DFT results

TaN (space group P63/mmc)
functional: optB88-vdW
cell volume per atom: 10.8 A^3/atom
measured: volume 9.89 Å³/atom (diffraction)

HfNi3Si3Ge (space group Pm)
functional: PBE
cell volume per atom: 13.9 A^3/atom

Ga3 N5 Sb2 (space group No. 160)
functional: PBEsol
cell volume per atom: 13.5 A^3/atom

2H-silver gallium oxide (space group No. 194)
functional: PET-OMat-S (machine-learned potential)
cell volume per atom: 12.5 A^3/atom
measured: AgGaO2 (Pna21): volume 13.59 Å³/atom (293 K, diffraction)

CsCu3HfSe4 (space group P-43m)
functional: PBEsol
cell volume per atom: 28.1 A^3/atom

W-Mo-Al compound WMoAl10 (space group No. 149), (0001) biaxial strain, ε = -2%
functional: EAM (force field)
cell volume per atom: 16.6 A^3/atom

tetragonal diplatinum silicide
functional: r2SCAN
cell volume per atom: 15.5 A^3/atom
measured: volume 15.49 Å³/atom (diffraction)

PdCoSi2 (palladium cobalt silicide) (space group No. 26)
functional: PBE
cell volume per atom: 13.3 A^3/atom

SrBaTi2O6 (strontium barium titanium oxide) (space group No. 123)
functional: MACE-MPA-0 (machine-learned potential)
cell volume per atom: 12.7 A^3/atom

In6Te7 (indium telluride) (space group No. 11), at 2 gigapascals
functional: PBEsol
cell volume per atom: 28.5 A^3/atom

Al1 As2 Ga2 P1 (space group No. 44), uniaxial [001] strain of +2.4%
functional: PET-OMat-S+D3(BJ) (machine-learned potential)
cell volume per atom: 22.1 A^3/atom

Ge1 Si3 (space group No. 115)
functional: GFN1-xTB (tight binding)
cell volume per atom: 22.6 A^3/atom

cubic silver(I) oxide, (001) biaxial strain, ε = -1.6%
functional: LDA
cell volume per atom: 17.0 A^3/atom
measured: unstrained Ag2O (Pn-3m): volume 17.98 Å³/atom (diffraction)

AlGaMgO4 (space group R3m), at 3 GPa
functional: PBEsol
cell volume per atom: 10.2 A^3/atom

L12 YIn3
functional: PBE
cell volume per atom: 25.3 A^3/atom
measured: volume 24.33 Å³/atom (diffraction)

PtMn (space group R-3m)
functional: SevenNet-l3i5 (machine-learned potential)
remark: not the ground state; doubtful: it relaxed to a cell whose proportions differ from the given one's by over 8%
cell volume per atom: 15.0 A^3/atom
measured: PtMn (P4/mmm): volume 14.66 Å³/atom (diffraction)

Ge10 Si1 Sn1 (space group No. 6)
functional: r2SCAN
cell volume per atom: 23.5 A^3/atom

Zr2CSn MAX phase, (0001) biaxial strain, ε = -1.5%
functional: PBEsol
cell volume per atom: 17.3 A^3/atom

V-Ta compound VTa (space group No. 65)
functional: MACE-MPA-0 (machine-learned potential)
cell volume per atom: 16.0 A^3/atom

Cu-Mg-Pb compound Cu4MgPb (space group No. 187), at 10 gigapascals
functional: CHGNet 0.3.0 (machine-learned potential)
cell volume per atom: 14.2 A^3/atom

Ge1 O6 Si2 (space group No. 21)
functional: PBE
cell volume per atom: 15.1 A^3/atom

diamond cubic silicon (space group No. 227)
functional: PET-OMAD-S (machine-learned potential)
cell volume per atom: 20.1 A^3/atom
measured: volume 20.02 Å³/atom (diffraction)

omeiite (OsAs2)
functional: r2SCAN
cell volume per atom: 17.1 A^3/atom
measured: volume 16.66 Å³/atom (298 K, diffraction)

CdZnSe2 (cadmium zinc selenide) (space group No. 156)
functional: Stillinger-Weber (force field)
cell volume per atom: 25.1 A^3/atom

HfAlC2 (space group R-3m)
functional: PBE
cell volume per atom: 11.4 A^3/atom

Zr3HfTi4Si8 (space group Pmm2)
functional: PBE
cell volume per atom: 16.5 A^3/atom

Ga2 In2 P1 Sb3 (space group No. 160), uniaxial [11-20] strain of +4.5%
functional: PET-OMAD-S (machine-learned potential)
cell volume per atom: 29.6 A^3/atom

wurtzite GaN (space group P63mc), -0.5% biaxial strain in the (0001) plane
functional: PBE
cell volume per atom: 11.8 A^3/atom
measured: unstrained GaN (P63mc): volume 11.52 Å³/atom (diffraction)

As3 B2 Sc1 (space group No. 164)
functional: LDA
cell volume per atom: 15.3 A^3/atom

cubic SrTiO3 (space group Pm-3m), at 10 GPa
functional: LDA
cell volume per atom: 11.0 A^3/atom
measured: SrTiO3 (Pm-3m) at ambient pressure: volume 11.91 Å³/atom (diffraction)

L12 Ni3Mn (space group Pm-3m), +0.5% biaxial strain in the (111) plane
functional: MACE-MPA-0 (machine-learned potential)
cell volume per atom: 11.5 A^3/atom
measured: unstrained Ni3Mn (Pm-3m): volume 11.60 Å³/atom (diffraction)

barium dititanate (space group No. 5)
functional: PET-OMat-S+D3(BJ) (machine-learned potential)
cell volume per atom: 12.9 A^3/atom
measured: volume 12.70 Å³/atom (293 K, diffraction)